First-principles data

Crystal & Space group & Case & experimental value & Method & Remark & Result \\
\hline
beta-strontium cyanamide & - & - & volume 17.12 Å³/atom (293 K, diffraction) & r²SCAN-L & - & average volume per atom 17.1 Å^3/atom \\
Ru2VGe & Fm-3m & - & - & PBE+D3 & - & site-resolved spin magnetic moment of V 0.87 μ_B \\
Na2CdGe2S6 & Cc & r2SCAN-optimized structure & - & DFT-HSE06 & - & calculated direct band gap 3.43 eV \\
rutile GeO2 & P42/mnm & - & C33 599.4 GPa (rutile structure, 298 K), C44 161.5 GPa (single crystal, ultrasonics), C66 258.4 GPa (rutile structure, 298 K) & PBE+D3 & - & stiffness matrix element C33 514 GPa; stiffness matrix element C44 137 GPa; stiffness matrix element C66 238 GPa \\
rock-salt lead selenide & Fm-3m & - & volume 28.71 Å³/atom (diffraction) & optB86b-vdW & - & average volume per atom 29.1 Å^3/atom \\
BeAlSiO4(OH) & P2_1/c & - & volume 8.67 Å³/atom (diffraction) & r²SCANh & - & average volume per atom 8.6 Å^3/atom \\
layered perovskite Sr2RuO4 & I4/mmm & - & - & DFT-PBE & - & site-resolved spin magnetic moment of Ru 0.00 μ_B \\
Cu3Au-type PtCu3 & - & - & formation enthalpy -0.1119 eV/atom (powder, direct synthesis calorimetry) & PBE+D3 & - & formation energy from the elements -0.13 eV/atom \\
ferroelectric sodium nitrite & - & - & bulk modulus 21.9 GPa (single crystal, diamond-anvil single-crystal XRD) & r²SCANh, Reuss's bound, as under hydrostatic pressure & - & incompressibility 29 GPa \\
dicobalt boride & I4/mcm & - & - & AM05 & - & formation energy from the elements -0.33 eV/atom \\
rhodium triarsenide & Im-3 & - & volume 18.86 Å³/atom (diffraction) & DFT-r2SCAN & - & average volume per atom 19.2 Å^3/atom \\
cubic strontium fluoride & - & - & bulk modulus 71.3 GPa (fluorite, 295 K, adiabatic, ultrasonic pulse) & vdW-DF2 & - & incompressibility 66 GPa \\
Bi3(TeO6)(BO3) & P6_3 & - & a = 8.751, c = 5.898 Å (293 K, diffraction) & r²SCAN+D4 & - & a 8.762 angstrom; unit-cell edge length c 5.837 angstrom \\
antifluorite dipotassium oxide & Fm-3m & - & formation enthalpy -361.5 kJ/mol (298 K) & LAK & - & formation energy from the elements -1.22 eV/atom \\
CuAl2-type iron digermanide & - & - & - & B3LYP & - & average volume per atom 15.6 Å^3/atom \\
Na3MoO4Cl & P4/nmm & - & - & DFT-PBEsol & - & formation energy from the elements -2.04 eV/atom \\
KInS2 & C2/c & geometry: r2SCAN-rVV10 & - & DD-r²SCANH with spin-orbit coupling & - & calculated direct band gap 4.16 eV \\
β-magnesium molybdate & - & - & band gap 4.97 eV (single crystal, optical absorption edge) & SCAN & - & calculated band-gap energy 4.08 eV \\
chalcopyrite silver aluminium sulfide & I-42d & r2SCAN-optimized structure & band gap 3.13 eV (chalcopyrite) & evGW0 & - & calculated band-gap energy 3.64 eV \\
Na2Ti2As2O & I4/mmm & - & - & rVV10 & - & formation energy from the elements -1.28 eV/atom \\
Laves phase CsBi2 & Fd-3m & - & - & PBE0 & - & average volume per atom 38.8 Å^3/atom \\
lithium thioindate & Pna2_1 & - & - & B3LYP & - & formation energy from the elements -1.16 eV/atom \\
β-iron monoboride & Pnma & - & formation enthalpy -71.13 kJ/mol (298 K) & DFT-r2SCAN & - & formation energy from the elements -0.25 eV/atom \\
Y-124 & Cmmm & - & - & r²SCAN+D4 & - & calculated band-gap energy 0.00 eV \\
double perovskite Ca2AlNbO6 & - & - & static permittivity 27 (ceramic, at 7.02 GHz) & DFT (LDA) & - & ε(0) 22.1 \\
terbium iron garnet & Ia-3d & - & saturation moment per atom 0.91 μB (garnet, 0 K) & BLYP & 4f moments left out & net magnetic moment μ 0.25 Bohr magnetons per atom \\
Rb2CO3 & P21/c & - & volume 17.97 Å³/atom (diffraction) & vdW-DF2 & - & average volume per atom 18.7 Å^3/atom \\
Y5Pb3 & P6_3/mcm & - & - & DFT-HSE06 & - & average volume per atom 29.3 Å^3/atom \\
Pb4Ga4GeS12 & P-42_1c & r2SCAN-optimized structure & band gap 2.28 eV (optical absorption edge) & G0W0 from PBE & - & calculated band-gap energy 3.25 eV \\
Hf5Sn3 & P6_3/mcm & - & a = 8.366, c = 5.708 Å (powder X-ray diffraction) & RPBE & - & a 8.511 angstrom; unit-cell edge length c 5.778 angstrom \\
CuV2S4 & Fd-3m & - & - & revPBE & - & longitudinal wave velocity vl 5.70 km s⁻¹; transverse sound velocity 2.86 km s⁻¹; θD 368 K \\
Li3NiCoMnO6 & C2 & - & - & r²SCAN+D3 & - & site-resolved spin magnetic moment of Ni 1.60 μ_B; site-resolved spin magnetic moment of Mn 2.53 μ_B \\